Computed values

| formula | space group | system | measured | method | result |
|---|---|---|---|---|---|
| Cu2MgSiS4 | No. 121 | - | Cu2MgSiS4 (Pmn21): volume = 18.83 Å³/atom (293 K, diffraction) | DFT (r2SCAN) | volume per atom 18.6 Å3/atom |
| Ca2Al3Ge | No. 166 | - | - | DFT (r2SCAN) | density 3.13 g cm⁻³; formation energy ΔEcp relative to the most competing phases 53 meV/atom; cohesive energy (E_coh) 3.55 eV/atom; density of states at the Fermi level 0.38 per eV per atom |
| Pb7CdGa16Te16Se16 | C2 | - | - | DFT (PBEsol) | net magnetization 0.00 μ_B/atom |
| Pt8H | No. 216 | no spin | - | DFT (r2SCAN) | volume per atom 14.1 Å3/atom |